First-principles data

According to BEEF-vdW, Rb2BeO2 in I4/mmm (remark: without LO-TO splitting) has a highest optical phonon frequency at Γ of 1392 cm⁻¹. According to HISS, Ba3SrSn2S8 in C2, #5 has an electron effective mass of 0.46 mₑ. At the r2SCAN+SOC level, HfV5W2 in I4/mmm, #139 shows a density of electronic states g(E) within roughly 0.2 eV on either side of the Fermi level of 1.457 states/eV per atom. According to RPA@r2SCAN, YRhC2 in Amm2 has a ΔH_f of -0.41 eV/atom. According to PET-MAD-S 1.6 (machine-learned potential), AlGaN2 in P-4m2 has a ΔH_f of -1.15 eV/atom. According to HSEsol, SnSi6C in P-42m, #111 has a volume of 18.3 Å3/atom. At the MACE-MPA-0 (machine-learned potential) level, In3AlSb2As2 in R3m, #160 (-2.4% biaxial strain in the (0001) plane) shows a ΔE vs. the undeformed cell of 9.963 meV/atom and a mean in-plane normal stress in the tension-positive convention of -2.167 GPa. At the r2SCAN+D3(BJ)-ATM level, Ca2VN3 in C2/c shows a ΔH_f of -1.28 eV/atom. According to r2SCAN, Ti3NiCu8 in P-3m1 has a ΔH_f of 0.03 eV/atom. According to HISS, BiAs3S2Te4 in R3m, #160 (on the lattice of BiSb3S2Te4) has a calculated E_g of 0.71 eV. At the PBEsol level, Nb in Fddd, #70 shows a volume of 17.8 Å3/atom. In the lab, Nb (Im-3m) shows a volume of 18.56 Å³/atom (diffraction). According to r2SCAN, A15 V3Ga in Pm-3n, #223 (+1.5% biaxial strain in the (001) plane) (remark: without LO-TO splitting) has a highest optical phonon frequency at Γ of 265 cm⁻¹. At the B1WC level, Zn4SSe3 in Cm (-0.5% biaxial strain in the (001) plane) shows a calculated smallest valence-to-conduction band gap at the same k-point of 2.384 eV. At the PBEsol level, CsTaOCl4 in C2, #5 shows a Voigt–Reuss–Hill shear modulus of 8.09 GPa, a Hill-averaged Young's modulus of 19.45 GPa, a Hill-averaged Poisson ratio of 0.202, a v_L (polycrystal) of 2.282 km/s, a polycrystalline shear wave velocity of 1.394 km/s and a θ_D from the mean sound velocity of 153.0 K. According to r2SCAN+rVV10, Cd3GeI8 in R-3m, #166 (-0.5% biaxial strain in the (0001) plane) has an ε_zz (z normal to the (0001) plane) of 0.365 %. At the CAM-B3LYP level, Hf2PtNiGe2 in R3m, #160 (on the lattice of Ti2PtNiGe2) (remark: without LO-TO splitting) shows a highest optical phonon frequency at Γ of 303 cm⁻¹. At the PET-MAD-S 1.6 (machine-learned potential) level, Sr2PbS3 in P-3m1, #164 shows a ΔH_f of -1.90 eV/atom. According to rev-vdW-DF2, Ag3Ga3S3Te2Se in P31m, #157 has a density of electronic states g(E) within roughly 0.4 eV on either side of the Fermi level of 0.484 states/eV per atom. According to r2SCAN+D3(BJ)+SOC, Cd2HgZnTeSe2S in Pm (remark: doubtful) has a directional harmonic mean hole mass ⟨1/m_h*⟩⁻¹ of 0.162 mₑ. According to LDA, YAlF6 in Fm-3m, #225 has a volume of 15.1 Å3/atom. According to PBEsol, MgPb2S2Se in Immm, #71 has a ΔH_f of -0.79 eV/atom. According to r2SCANh, AgCdVSO3 in P1, #1 (on the lattice of AgZnVSO3) has a calculated smallest valence-to-conduction band gap at the same k-point of 2.597 eV. According to HSE06, Be2C3 in Pnnm, #58 (+3.6% uniaxial strain along [010]) has a calculated smallest valence-to-conduction band gap at the same k-point of 3.003 eV. At the BLYP level, Sr8CoIrAu2 in I4/mmm, #139 (remark: doubtful) shows a spin polarization near the Fermi level of -43.40 % and a maximum site-projected spin moment of 0.726 μ_B.